Simulation summary

GaAlB2P4 [Pm] | r2SCAN+SOC | formation energy per atom: -0.26 eV per atom
WNi2Al3 [P4/mmm] | r2SCAN meta-GGA | formation energy per atom: -0.43 eV per atom
WMoGe4 [Cmmm] | r2SCAN meta-GGA | λe-ph: 0.110 | electron mean free path at 300 K: 21.80 nm
ScAu5 [P4/mmm], lattice parameters set to YAu5 values | GGA-PBEsol | bulk resistivity × MFP, c direction: 13.78 10⁻¹⁶ Ω m²
Y2IrNi3 [R-3m] | r2SCAN meta-GGA (remark: without LO-TO splitting) | highest optical phonon frequency at Γ: 254 cm⁻¹
Mg3GeC2N6 [C2/m] | HSE06 hybrid DFT (remark: doubtful: the cell and its end members may not have kept one structure) | mixing energy relative to MgCN2 and MgGeN2 in the R-3m structure: 208.7 meV/atom
Cd3HgSb4As4 [R3m] | rSCAN (remark: doubtful: it includes the strain energy of another functional's geometry) | formation energy per atom: 0.11 eV per atom
AuAlS2 [R-3m] | rev-vdW-DF2 (remark: without LO-TO splitting) | highest optical phonon frequency at Γ: 460 cm⁻¹
In2Al2NP3 [Pmm2], ε_[010] = -1.5%, uniaxial | HSE06 hybrid DFT | calculated VBM–CBM gap: 0.81 eV
Ti4TaIr3 [I4/mmm] | BLYP | calculated VBM–CBM gap: 0.00 eV
Ca3Al4Ga2 [P-62m] | SCAN+rVV10 (remark: doubtful) | electronic density of states near the Fermi level (within about 0.2 eV): 0.367 states/eV per atom
MgRuGa [Cmcm] | r2SCAN meta-GGA | electronic density of states near the Fermi level (within about 0.2 eV): 0.413 states/eV per atom | direction-averaged ωp: 3.756 eV | orientationally averaged ρλ figure of merit: 18.27 10⁻¹⁶ Ω m²
Zr3Au2In [P4/mmm] | r2SCAN meta-GGA | bulk resistivity × MFP, c direction: 15.04 10⁻¹⁶ Ω m²
ScGaAl2N4 [Pmm2], biaxially strained by +1% in the (001) plane | r2SCAN meta-GGA | lattice parameter a: 3.227 Å | b: 6.470 Å | unit cell dimension c: 4.478 Å | crystallographic density Dx: 3.991 g/cm3 | average nearest-neighbor distance: 1.938 Å | smallest first-neighbour distance of aluminum: 1.914 Å
TiAg [Pmma] | r2SCAN meta-GGA | magnetic moment per atom: 0.66 μB/atom
Hf3Ge3N8 [R-3m] | OFR2 | calculated smallest direct gap: 1.766 eV
RhPdO2 [R-3m], ε_[11-20] = -1%, uniaxial | PET-OMat-S (machine-learned potential) (remark: without LO-TO splitting) | highest optical phonon frequency at Γ: 640 cm⁻¹ [measured: unstrained RhPdO2 (delafossite, R-3m): highest zone-centre phonon 664 cm⁻¹ (A1g, highest of Raman-active modes only, Raman scattering)]
PdSnS4 [C2/m] | r2SCAN+D3(BJ) | mean distance between the sulfur site and the 3 closest atoms: 2.477 Å
MgCdZn2Se4 [Amm2] | DFT-LDA | formation energy per atom: -0.72 eV per atom
Ta5Pt [C2/m], (100) in-plane biaxial strain of +1.5%, no out-of-plane cell relaxation | SevenNet-0 (machine-learned potential) (remark: without LO-TO splitting) | highest optical phonon frequency at Γ: 126 cm⁻¹
AgAlS2 [Pna21], external pressure of 6 GPa | r2SCAN meta-GGA | atomic volume: 19.7 A^3/atom [measured: AgAlS2 (P3m1) at ambient pressure: volume 18.14 Å³/atom (diffraction)]
YAu3Ge [P4mm] | GAM | formation energy per atom: -0.18 eV per atom
RbTlO2 [R-3m] | optB88-vdW | calculated VBM–CBM gap: 0.81 eV
CuAl5 [P-1] | HSE06 hybrid DFT (remark: doubtful: it includes the strain energy of another functional's geometry) | formation energy per atom: -0.03 eV per atom
In2GaAlO6 [P-6m2], at 10 GPa | HSE06 hybrid DFT | calculated VBM–CBM gap: 3.90 eV
MgScPdSn [F-43m] | GGA-PBEsol | electronic density of states near the Fermi level (within about 0.2 eV): 0.404 states/eV per atom | polycrystalline shear modulus in the Voigt-Reuss-Hill approximation: 19.11 GPa | aggregate Young's modulus Y (VRH): 53.49 GPa | C11: 94.09 GPa | C12: 86.28 GPa | C44: 46.63 GPa
BaIn2 [Imma], biaxially strained by -0.75% in the (001) plane | MACE-MPA-0 (machine-learned potential) | E_strain: 0.494 meV/atom | average in-plane stress (σxx + σyy)/2 (tensile > 0): -0.332 GPa
CsRbCaH4 [I4mm], +1.5% shear, axes [100] and [001] | PBE0 | calculated VBM–CBM gap: 4.93 eV
Y3Sc2GaN6 [Cmmm] | HSE06 hybrid DFT | atomic volume: 12.8 A^3/atom
Mg4ZnS5 [R3m] | GGA-PBEsol | lowest zone-center optical phonon frequency (negative if imaginary): 43.40 cm⁻¹ | mean high-frequency relative permittivity: 4.507 | orientationally averaged refractive index in the long-wavelength limit: 2.123 | ne − no: -0.029
W2AlNi [Pmm2] | HISS | electronic density of states near the Fermi level (within about 0.2 eV): 0.592 states/eV per atom | mean magnitude of the group velocity on the Fermi surface: 3.333 10⁵ m/s
Cd3Pd3Zn2 [Immm] | rev-vdW-DF2 (remark: doubtful: it includes the strain energy of another functional's geometry) | formation energy per atom: -0.33 eV per atom